First-principles data

- orthorhombic MnCoP (space group Pnma): PBEsol magnetic moment 0.96 μB per atom; vs lab value: saturation moment per atom = 1.01 μB (powder, magnetization)
- monoclinic ordered PtNiGe0.75Si1.25 (space group Pm), Ga substituting for Pt (Ga_Pt) (site 2 of 4), 25% Ga doping: r2SCAN (remark: doubtful: this method may have relaxed the cell to another structure than the given one) density of states within about 0.4 eV of the Fermi level 0.299 states/eV per atom
- Al2In3GaSe6, freestanding sheet: r2SCAN (remark: doubtful) ionization energy 6.22 eV
- Ca2Si3C (space group R32), Cl substituting for C, 1 in 4: PBEsol+D3(BJ) density of states within about 0.4 eV of the Fermi level 0.345 states/eV per atom
- η-AuSn4 (space group Ccce): r2SCAN formation energy 0.03 eV per atom; vs lab value: AuSn4 (η, Aea2): formation enthalpy = -0.0802 eV/atom (273 K)
- orthorhombic ordered Hf0.25Zr0.25Ti0.5Si2 (space group C222), neutral Ti vacancy (V_Ti), relative to the pure elements, supercell of 36 atoms: AM05 (remark: doubtful: it includes the strain energy of another functional's geometry) formation energy 4.58 eV
- rhombohedral ordered Cd0.5Hg0.5Te (space group R3m), (11-20) face, 7.1 Å thick layer: PBE electron affinity 4.13 eV
- rhombohedral Y2ScAlO6 (space group R-3): PBEsol (remark: without LO-TO splitting) highest zone-center phonon 715 cm⁻¹
- Zr2CS MAX phase, (11-20) face, 8.5 Å thick layer: PBEsol surface energy 2.48 J/m²
- stannite Cu2ZnSnS4, neutral S vacancy (V_S), relative to the pure elements, supercell of 32 atoms: MACE-MPA-0+D3(BJ) (machine-learned potential) formation energy 2.08 eV
- SnGeS2Se2 (space group Pm), sheet, 1 layer: r²SCAN+D3(BJ) formation energy -0.28 eV per atom
- hexagonal TiMoS2Se2 (space group P-6m2), In substituting for Ti (In_Ti), 1 in every 4 substituted: PET-OMat-S (machine-learned potential) (remark: doubtful: it includes the strain energy of another functional's geometry) substitution energy 3.49 eV
- rhombohedral ordered GaAs0.8Sb0.2 (space group R3m), (11-20) face, 8.3 Å thick layer: PBE electron affinity 3.91 eV
- RhNiAs (space group P4/nmm), (100) surface, 8.9 Å film: LDA calculated band gap 0.00 eV
- tetragonal ordered BaHf0.5Zr0.5O3 (space group P4/mmm), F substituting for O (F_O) (next to 2 Zr), 1 in every 18 substituted: SevenNet-0 (machine-learned potential) substitution energy 0.24 eV
- HfIr3, slab cut parallel to the (111) plane, approx. thickness 9 Å, V instead of the outermost Hf: LDA density of states within about 0.2 eV of the Fermi level 1.142 states/eV per atom
- orthorhombic BeVMn (space group Ama2), (010) face, 3.9 Å thick layer: PBEsol (remark: doubtful) density of states within about 0.2 eV of the Fermi level 0.912 states/eV per atom
- tetradymite-type Bi2Se2Te, freestanding sheet, N = 3 layers: PET-MAD-S 1.6+D3(BJ) (machine-learned potential) cleavage energy 0.35 J/m²
- rhombohedral ordered In0.5Ga0.5S (space group R3m), freestanding sheet, thickness 1 layer: PBE+D2 (remark: doubtful) ionization energy 6.21 eV
- monoclinic NbWSe4 (space group Cm), freestanding sheet, thickness 1 layer: r2SCAN density of states within about 0.2 eV of the Fermi level 0.522 states/eV per atom
- SnGeSi2O8 (space group C2): MACE-MPA-0 (machine-learned potential) volume 16.8 Å³ per atom
- ordered HfVS1.5Se2.5, freestanding sheet: LDA magnetic moment 0.10 μB per atom
- HfTi2Si3C6 (space group Cm), (010) surface, 4.8 Å film: PBE surface energy 1.98 J/m²
- orthorhombic HfWO4 (space group Cmmm), (010) face, 10.5 Å thick layer: RPBE surface energy 0.71 J/m²